First-principles data

Formula, Symmetry, Case, Method, Remark, Result, measured
MgZnSSe, R3m, "(11-20) surface, 4.0 Å film", HSE06@PBE, -, CBM depth below vacuum 3.00 eV, -
WTe2, -, sheet, DFT-PBE, -, lattice parameter a 3.499 Å; b-axis length 6.321 Å; average nearest-neighbor distance 2.761 Å; vertical distance between the top and bottom atoms 4.189 Å; average distance d_avg from Te to the 3 nearest atoms 2.784 Å, -
VAlC2, "R3m, rhombohedral", -, DFT-PBEsol, -, average electron effective mass 0.67 mₑ, -
CuBiSCl2, Cmcm, "Sn substituting for Bi, 25% Sn", DFT (LDA), -, calculated largest energy gap near the Fermi level 1.005 eV; calculated E_gap (HOMO-LUMO) 0.000 eV, "undoped CuBiSCl2 (Cmcm): band gap = 1.44 eV (polycrystal, optical transmission)"
InSbSeTe2, "R3m, rhombohedral", -, HSE06@PBE, "doubtful: the step to a band edge, which was taken from another method's bands, may not hold here", "calculated direct gap Eg,dir 0.293 eV", -
α-stannous selenide, "Pnma, orthorhombic", "sheet, 1 monolayer", rev-vdW-DF2, -, average nearest-neighbor distance 2.723 Å; vertical distance between the top and bottom atoms 2.803 Å; lattice parameter a 4.264 Å; b-axis length 4.354 Å, -
Al5In3N8, "Pm, monoclinic", "Ti on the In site (Ti_In) (site 1 of 3), sublattice concentration 1/6", HSEsol, -, calculated largest energy gap near the Fermi level 2.283 eV; calculated E_gap (HOMO-LUMO) 0.397 eV; net magnetic moment of the simulation cell (spin only) 1 Bohr magnetons; maximum spin magnetic moment on a single atom 0.660 Bohr magnetons, -
K2SbNbO6, "Pmm2, orthorhombic", -, DFT-HSE06, -, calculated largest energy gap near the Fermi level 2.259 eV; calculated E_gap (HOMO-LUMO) 2.259 eV, -
MgGe2Br6, "P-3m1, trigonal", "Sb on the Ge site (Sb_Ge), sublattice concentration 1/8", RPBE, "doubtful: the moment doesn't fit the electron count, so bands are partly filled on this k-mesh", net magnetic moment of the simulation cell (spin only) 0.773 Bohr magnetons; maximum spin magnetic moment on a single atom 0.227 Bohr magnetons, -
Sn3SiGe4, "P-43m, cubic", "B on the Sn site (B_Sn), sublattice concentration 1/12", DFT-PBE, doubtful, D(E) averaged from about 0.4 eV below to about 0.4 eV above EF 0.131 states/eV per atom, -
MoW3S6Se2, "Cm, monoclinic", "sheet, N = 2 layers", PBE+D3(BJ), doubtful, CBM depth below vacuum 4.48 eV, -
Co2GaAl2, P3m1, "Si substituting for Al (6-fold site), 1 in 12", DFT (LDA), doubtful: it includes the strain energy of another functional's geometry, ΔE_sub -0.49 eV, -
testibiopalladite (PdSbTe), -, "(001)-oriented surface, d_slab = 13.3 Å", PET-MAD-S 1.6 (machine-learned potential), -, surface formation energy 0.39 J/m², -
CdSiO3, Cm, -, GW (G₀W₀@PBE), -, calculated band gap Eg 2.23 eV, "CdSiO3 (P21/c): band gap = 5.1 eV (powder, 10 K, synchrotron UV-VUV luminescence excitation edge)"
Zn2Cd4S3Se3, "P3m1, trigonal", "neutral Se vacancy defect (v_Se) (next to 4 Cd), 36-atom host supercell, chemical potentials taken from the elemental phases", DFT-PBEsol, -, formation energy 2.22 eV, -
Cs4SnGeI7Cl5, P1, -, DFT-r2SCAN, -, calculated band gap Eg 0.85 eV, -